Simulation summary

BiOBr monolayer/Nb (110) interface by r²SCAN+rVV10 with HSE06 band edges (remark: this method failed a lab check: a barrier's change between two contacts, against spectra) -> n-type Schottky barrier height -0.755 eV
ThCo2Sn2 (P4/nmm) by r²SCAN with spin–orbit coupling -> MAE per unit volume 0.44 MJ/m³, magnetocrystalline anisotropy (MCA) 0.14 meV per magnetic atom
S2 Sc1 Tl1 (P6_3/mmc, #194) by HSE06 with spin–orbit coupling -> thermoelectric power of the undoped crystal at 600 K with density-of-states scattering 1061 uV/K
Nb3Cr (R-3m) by r2SCAN meta-GGA -> universal anisotropic index 0.39
Pnma Ni2Ge(100) on I-42d SiO2(110) by r²SCAN+rVV10 -> closest atomic contact across the interface 2.03 Å, interface dipole (ID) 0.95 eV
O8 Sb1 Te3 (Ia-3, #206) by r2SCAN meta-GGA -> shortest Te–O distance 1.89 Å, shortest Sb–O distance 2.10 Å
Bi2 Cu2 O2 S1 Te1 (P4mm, #99) by r²SCAN with spin–orbit coupling (remark: The undoped crystal's own electrons and holes change the coefficient by 10 μV/K or more up to 10²⁰ per cm³ at 300 K, up to 10²⁰ at 600 K and up to 10²¹ at 900 K, and the second set's often at heavier doping and lower temperature too. Those values hang on the gap, and on giving electrons and holes the same relaxation time. r2SCAN usually makes a gap too narrow. HSE06 gives these bands a gap of 0.27 eV) -> intrinsic Seebeck coefficient at 900 K 5 uV/K
Al1 Cu1 Se2 (R3m, #160) by r2SCAN meta-GGA -> vib. free energy (200 K) 7 meV atom⁻¹
Hf2 Mg1 O5 (Cmcm, #63), Nb incorporated on the Hf sublattice (NbHf) by r²SCAN with HSE06 band edges -> 300 K emission peak width (FWHM) for capture of a VBM hole by the 0 charge state 0.72 eV
Bi1 Eu1 O6 Ra2 (C2/m, #12) by r2SCAN meta-GGA -> Bader partial charge averaged over Ra sites 1.62 e, Bader partial charge averaged over Eu sites 2.06 e, Bader partial charge averaged over Bi sites 2.57 e, Bader partial charge averaged over O sites -1.31 e
InSe on BiITe by r²SCAN+rVV10 with HSE06 band edges -> Ec(InSe) - Ec(BiITe) 0.688 eV
Au4 Yb1 (I4/m, #87) by r2SCAN meta-GGA -> principal EFG component Vzz at the Au site -7.50 ×10²¹ V/m², EFG asymmetry (Au) 0.47, unsigned quadrupole coupling constant (QCC) of Au 99.1 MHz, highest-frequency Au NQR line 51.4 MHz
amorphous TiO2 on monolayer MoS2 by r2SCAN meta-GGA (remark: a learned potential made the glass; this method failed its lab check) -> density of the dielectric 3.211 g/cm^3, ε∞ of the gate dielectric 4.547
As1 Au2 Ba6 (Pnnm, #58) by r2SCAN meta-GGA -> principal EFG component Vzz at the Au site 7.22 ×10²¹ V/m², EFG asymmetry (Au) 0.04, unsigned quadrupole coupling constant (QCC) of Au 95.5 MHz, highest-frequency Au NQR line 47.7 MHz
Cr1 Pd2 (Immm, #71) by r²SCAN with spin–orbit coupling -> MAE per unit volume 1.36 MJ/m³, magnetocrystalline anisotropy (MCA) 0.38 meV per magnetic atom
Ni1 Ta1 Te5 (Cmcm, #63) by r²SCAN with spin–orbit coupling (remark: The undoped crystal's own electrons and holes change the coefficient by 10 μV/K or more up to 10²¹ per cm³ at 300 K, up to 10²¹ at 600 K and up to 10²¹ at 900 K, and the second set's often at heavier doping and lower temperature too. Those values, of which some even have their sign reversed, hang on the overlap, and on giving electrons and holes the same relaxation time. r2SCAN can close a real gap. HSE06 gives these bands no gap) -> intrinsic Seebeck coefficient along the c axis at 300 K -13 uV/K, intrinsic Seebeck coefficient along the c axis at 600 K -24 uV/K, intrinsic Seebeck coefficient along the c axis at 900 K -38 uV/K
triclinic Sn2P2O7, CB electrons by r²SCAN with spin–orbit coupling -> thermopower S with 1e+21 carriers/cm³ at 300 K 5 uV/K
stannite-type Cu2HgGeS4 by r2SCAN meta-GGA -> unsigned quadrupole coupling constant (QCC) of Hg 106 MHz, highest-frequency Hg NQR line 53.1 MHz
half-Heusler ZrCoSb by revTPSS -> lattice parameter a 6.029 Å; vs lab value: a = 6.068 Å (half-Heusler)
Ca2 Pd1 Si1 (Amm2, #38) by r2SCAN meta-GGA -> visible light transmittance of a 10 nm film 35 %
Cu2HgSiSe2S2 (Fmm2) by r2SCAN meta-GGA -> per-axis rms displacement of Cu atoms from equilibrium at 0 K 0.055 Å, per-axis rms displacement of Hg atoms from equilibrium at 0 K 0.045 Å, per-axis rms displacement of Si atoms from equilibrium at 0 K 0.048 Å, per-axis rms displacement of Se atoms from equilibrium at 0 K 0.042 Å, per-axis rms displacement of S atoms from equilibrium at 0 K 0.051 Å
P1 Si1 Zn1 (C2/m, #12) by HSE06 with spin–orbit coupling -> thermoelectric power of the undoped crystal along its least conducting principal axis at 300 K -4 uV/K
Au2 Sc1 Zr1 (P4/mmm, #123) by r2SCAN meta-GGA -> principal EFG component Vzz at the Au site -9.40 ×10²¹ V/m², EFG asymmetry (Au) 0.00, unsigned quadrupole coupling constant (QCC) of Au 124 MHz, highest-frequency Au NQR line 62.2 MHz
TiIrZnAl (F-43m) by GW (G0W0@r²SCAN) -> calculated energy band gap 0.5 eV
Hf1 O4 Zr1 (Cmmm, #65), Cr incorporated on the Zr sublattice (CrZr), Δμ at the growth limit of lowest defect ΔHf by r²SCAN with HSE06 band edges -> defect formation energy at the valence band maximum (q = +2) -0.98 eV, defect formation energy at the valence band maximum (q = +1) -0.11 eV
scheelite-type ZrSiO4, missing Si atom (VSi) by HSE06 hybrid DFT (remark: further charges may be stable) -> (+3/+2) thermodynamic transition level above the valence band edge 0.29 eV, (+2/0) thermodynamic transition level above the valence band edge 1.64 eV, (+2/0) thermodynamic transition level below the conduction band edge 4.34 eV
Na2 Pb3 Se6 U1 (C2/m, #12) by r²SCAN+rVV10 -> energy above the ground-state hull 13 meV atom⁻¹
Bi1 Cu1 O2 (C2/m, #12), p-type carriers by HSE06 with spin–orbit coupling -> thermopower S with 1e+18 carriers/cm³ at 600 K 791 uV/K, thermopower S with 1e+19 carriers/cm³ at 600 K 592 uV/K, thermopower S with 1e+20 carriers/cm³ at 600 K 394 uV/K, thermopower S with 1e+21 carriers/cm³ at 600 K 195 uV/K
La2 Rh1 (P-3m1, #164) by r²SCAN+rVV10 -> density of states at the Fermi level 0.83 per eV per atom, band-structure Sommerfeld coefficient γ_band 5.85 mJ/(mol K²)
ScZr on amorphous SiO2 by r2SCAN meta-GGA (remark: a learned potential made the glass; the effective work function missed its lab check) -> unrelaxed work of separation 3.049 J m-2
Mn2 N6 Y3 (I4/mmm, #139) by r²SCAN with spin–orbit coupling -> MAE per unit volume 0.094 MJ/m³, magnetocrystalline anisotropy (MCA) 0.039 meV per magnetic atom
Y2CoIr3 (R-3m) by r2SCAN meta-GGA -> EFG asymmetry (Y) 0.13, EFG asymmetry (Co) 0.19